We ran rev-vdW-DF2 on B6N5P (#8) (biaxially strained by +0.8% in the (001) plane) and found that its mean in-plane stress σ∥ (positive = tensile) is 4.031 GPa. When wurtzite InSb (biaxially strained by +2% in the (0001) plane) is calculated with LDA (remark: without LO-TO splitting), the highest Γ-point phonon frequency is 172 cm-1. When unstrained InSb (zinc blende, F-43m) is measured, the highest zone-centre phonon is 180 cm⁻¹ (Raman spectroscopy). When vacancy-ordered double perovskite Cs2HfI6 (biaxially strained by +1% in the (110) plane) is calculated with PBE, the volume is 49.3 A^3/atom. In the lab, unstrained Cs2HfI6 (Fm-3m) shows a volume of 43.46 Å³/atom (diffraction). When Ir5NiGe3Si3 (#44) is calculated with r2SCAN (remark: doubtful: it includes the strain energy of another functional's geometry), the formation energy per atom is -0.20 eV per atom. When InSbPAs (#25) is calculated with PW91 (remark: doubtful), the mean magnitude of the group velocity on the Fermi surface is 6.374 10⁵ m/s. We ran SevenNet-0 (machine-learned potential) on SnSi5Ge6 (#25) (under uniaxial strain of -0.75% in the [010] direction) and found that its volume is 22.8 A^3/atom. When Ag3Hg (#221) is calculated with PBEsol, the density is 12.35 g/cm3, the average nearest-neighbour interatomic distance is 2.921 Å, the length of lattice vector a is 4.131 Å and the mean bond length between the Ag site and its 12 nearest neighbours is 2.921 Å. In the lab, Ag3Hg (luanheite, hexagonal) shows a density of 12.5 g/cm³. We ran PBEsol on ZnTiBr6 (#148) (fixed ZnTiCl6 cell) and found that its average nearest-neighbour interatomic distance is 2.441 Å and its mean bond length between the Br site and its 2 nearest neighbours is 2.464 Å.